Simulation summary

fcc Ir [Fm-3m], -0.75% uniaxial strain along [111]
functional: r2SCAN+D3(BJ)
volume: 14 Å3/atom
expt.: unstrained Ir (Fm-3m): volume 14.15 Å³/atom (diffraction)

Sc6RhP2 [P-62m]
functional: DFT-LDA
volume: 18 Å3/atom

WPt [P-1]
functional: r2SCAN+SOC
volume: 15 Å3/atom

HgCd3STe3 [P3m1]
functional: DFT-LDA
volume: 31 Å3/atom

CaZn3SeTe3 [R3m]
functional: DFT (r2SCAN)
volume: 30 Å3/atom

Na2TlGaSe6 [Cm]
functional: DFT (PBEsol)
volume: 25 Å3/atom

Pt3Pd [Cmmm]
functional: DFT (r2SCAN)
volume: 15 Å3/atom

RuAl2 [Fddd], ε_[010] = -1.5%, uniaxial
functional: DFT (r2SCAN)
volume: 14 Å3/atom

TiZn5 [P2/m]
functional: PET-OMAD-S (machine-learned potential)
volume: 14 Å3/atom

Y4Ga2Al [R-3m]
functional: r2SCAN+SOC
volume: 25 Å3/atom

MnPd5 [Cmmm]
functional: mBEEF
volume: 15 Å3/atom

ZrCoAs [F-43m], +1.2% (001) biaxial strain
functional: DFT-LDA
volume: 16 Å3/atom

Bi2STeCl2 [P3m1], ε_[0001] = +2%, uniaxial
functional: HSE06+D3
volume: 32 Å3/atom

CsNO2 [Amm2]
functional: PBEsol+D3
volume: 20 Å3/atom

beta1-V2H
functional: DFT (r2SCAN)
volume: 9 Å3/atom

HfTa2Nb3N6 [P-6m2]
functional: HISS
volume: 11 Å3/atom

VW2 [C2/m]
functional: hybrid DFT (HSE06)
volume: 15 Å3/atom

LiAgIn2Se3Te [P1]
functional: PET-MAD-S 1.6 (machine-learned potential)
volume: 29 Å3/atom

BaPtWO6 [P312]
functional: CHGNet 0.3.0+D3(BJ) (machine-learned potential)
volume: 16 Å3/atom

Ag2ZnSiO4 [I-42m]
functional: AM05
volume: 13 Å3/atom
expt.: Ag2ZnSiO4 (Pc): volume 12.98 Å³/atom (diffraction)

TaNbWZn [I4/mmm]
functional: DFT (PBEsol)
volume: 16 Å3/atom

GaNbO4 [I-4], -1% uniaxial strain along [110]
functional: DFT (PBEsol)
volume: 25 Å3/atom
expt.: unstrained GaNbO4 (C2): volume 12.59 Å³/atom (diffraction)

Ti3AsN2 [P63/mmc]
functional: DFT (r2SCAN)
volume: 12 Å3/atom

Zr2S [P-3m1]
functional: DFT (PBEsol)
volume: 20 Å3/atom